Computed values

Q: What does r2SCAN+SOC give for CrRuFe2P4 (Pm)?
A: The density of electronic states g(E) within roughly 0.2 eV on either side of the Fermi level is 0.291 states/eV per atom, the largest single-site spin moment (m_max) is 1.479 Bohr magnetons and the largest single-atom μ_orb (magnitude) is 0.013 Bohr magnetons.

Task: estimate the DFT (LDA) result for Ti2SnSSe5 (P3m1).
Answer: theoretical E_gap 0.00 eV

Task: estimate the r2SCAN+D3(BJ) result for bromine (I4/mmm, no. 139).
Answer: mean atomic volume 28.5 Å³/atom
In the lab, Br (Cmce) shows a volume of 31.89 Å³/atom (5 K, diffraction).

Q: What does DFT-PBEsol give for Rb2KAu3Bi2 (R-3m, no. 166)?
A: The conduction-band effective mass is 0.23 m_0.

Task: estimate the hybrid DFT (HSE06) result for BeCd5O6 (P3m1, no. 156).
Answer: calculated density 6.152 g/cc, average nearest-neighbour interatomic distance 2.056 Å, unit-cell edge length a 3.484 Å, c lattice constant 17.13 Å and average first-shell bond length around the O site 2.136 Å

Q: What does DFT (r2SCAN) give for Cu6SnO8 (Fm-3m, no. 225)?
A: The unit-cell edge length a is 9.151 Å, the calculated density is 5.444 g/cc, the average nearest-neighbour interatomic distance is 1.935 Å, the shortest Sn–X distance (X in the first shell) is 2.220 Å and the longest Sn bond length in the first coordination shell is 2.220 Å.

Q: What does SevenNet-0 (machine-learned potential) give for La2Ir4GaSi3 (P-4m2, no. 115)?
A: The mean atomic volume is 18.2 Å³/atom.

Q: What does DFT-PBEsol give for CoCu4Al7 (Cmm2) (at 4 GPa)?
A: The density of electronic states g(E) within roughly 0.4 eV on either side of the Fermi level is 0.396 states/eV per atom.

Task: estimate the HSE12 result for Hg2PoTe (P4/mmm, no. 123).
Answer: density of electronic states g(E) within roughly 0.2 eV on either side of the Fermi level 0.436 states/eV per atom and average band velocity magnitude at EF 8.174 10⁵ m/s

Task: estimate the WC result for Y2Hf2Ir3 (R-3m).
Answer: density of electronic states g(E) within roughly 0.2 eV on either side of the Fermi level 0.402 states/eV per atom

Q: What does rVV10 give for Ga8Se5S3 (P3m1, no. 156) (at a pressure of 2 GPa)?
A: The theoretical minimum direct band gap is 0.547 eV.

Q: What does DFT (r2SCAN) give for W2MoNi (Fm-3m) (on the lattice of Ti2MoNi)?
A: The theoretical E_gap is 0.00 eV.